Computed values

WC run on ordered W₀.₈Mo₀.₂C (space group Amm2) finished: D(E) averaged from about 0.2 eV below to about 0.2 eV above EF = 0.163 states/eV per atom
HSE run on BaSrCrTaO₆ (space group F-43m) (remark: not the ground state) finished: calculated bandgap = 3.77 eV
r²SCAN+D3(BJ) run on InGaAlAs₃ (space group P3m1) finished: cell volume per atom = 24.3 Å³ per atom
PET-MAD-S 1.6 (machine-learned potential) run on ordered TiW₀.₂₅Mo₀.₇₅C (space group R3m) finished: cell volume per atom = 12.5 Å³ per atom
DD-r²SCANH run on NaTl₂InBr₄ (space group P2/m) finished: calculated bandgap = 2.83 eV
r²SCAN+D4+SOC run on AgZn₂InO₄ (space group I-42m), -3% [110] uniaxial strain finished: E(ε) − E(0) = 2.887 meV per atom, axial stress under uniaxial loading (tensile positive) = -2.270 GPa
LDA run on Ga₂AlN₂As (space group P3m1) finished: cell volume per atom = 14.0 Å³ per atom
r²SCAN+D3(BJ)-ATM run on AgVGe (space group P4/nmm) finished: E_f = 0.10 eV/atom
GGA-PBEsol run on ordered HgS₀.₄Se₀.₂Te₀.₄ (space group R3m) finished: E_f = -0.15 eV/atom
HSE run on MgSn5 (space group Cmmm) (remark: doubtful: it relaxed to a cell whose proportions differ from the given one's by over 8%) finished: cell volume per atom = 26.1 Å³ per atom
MACE-MPA-0 (machine-learned potential) run on RbInO₂ (space group R-3m) (remark: without LO-TO splitting) finished: highest Γ-point phonon frequency = 425 cm-1
HSE run on cinnabar-type CdTe (space group P3121) (remark: without LO-TO splitting) finished: highest Γ-point phonon frequency = 161 cm-1; vs experimental value: CdTe (F-43m): highest zone-centre phonon = 141 cm⁻¹ (Raman scattering)